Computed values

Q: What does HSE06@PBE give for Al₅P₂As₃ (100) (#44) (7.9 Å film)?
A: The calculated energy gap is 1.95 eV.

Task: estimate the PBE+D3(BJ) result for a sheet of Bi2Sb2S3Te3 (Cm) (2 layers).
Answer: calculated energy gap 0.49 eV

Task: estimate the PBE result for LiNbS₃ (#161).
Answer: calculated energy gap 0.83 eV

Q: What does SCAN give for 3C-GaP?
A: The calculated energy gap is 1.89 eV.
In the lab, GaP (F-43m) shows a band gap of 2.25 eV (zincblende, 300 K).

Task: estimate the r²SCAN result for SrAg₂Hg (#63).
Answer: calculated energy gap 0.00 eV

Task: estimate the HSE06@PBE result for chalcopyrite BeSnP₂ (110) (5.7 Å film).
Answer: calculated energy gap 0.60 eV

Task: estimate the PBE result for Ca₂As (100) (#139) (6.9 Å film).
Answer: calculated energy gap 0.00 eV

Q: What does PBE give for rocksalt NaCl?
A: The calculated energy gap is 5.16 eV.
Experimentally, it has a band gap of 8.5 eV (rock-salt, approximate).

Q: What does PBEsol give for a two-dimensional crystal of SnBiSbTe₄?
A: The calculated energy gap is 0.21 eV.

Task: estimate the HSE06@PBE result for hexagonal CdTe (101̄0) (8.1 Å film).
Answer: calculated energy gap 2.02 eV
When CdTe (P63mc) is measured, the band gap is 1.47 eV (film, UV-Vis absorption).

Q: What does revPBE give for B₂Te₅ (100) (#87) (11.5 Å film)?
A: The calculated energy gap is 0.67 eV.

Task: estimate the LDA result for GaNO₄ (100) (#82) (6.8 Å film).
Answer: calculated energy gap 2.45 eV

Task: estimate the HSE06@PBE result for a two-dimensional crystal of W₂SSe₃ (#10) (2 layers).
Answer: calculated energy gap 1.80 eV

Task: estimate the PBE result for AlZr (112̄0) (#187) (10.8 Å film).
Answer: calculated energy gap 0.00 eV
When bulk AlZr (Cmcm) is measured, the band gap is 0 eV (metallic, no gap).

Task: estimate the HSE06 result for InGaN₂ (#166).
Answer: calculated energy gap 1.70 eV
In the lab, In0.5Ga0.5N (alloy, wurtzite, P63mc) shows a band gap of 1.75 eV (film, 295 K, optical absorption).

Q: What does PBEsol give for the (010) surface of GeSnO4 (Cmmm) (6.6 Å film)?
A: The calculated energy gap is 1.34 eV.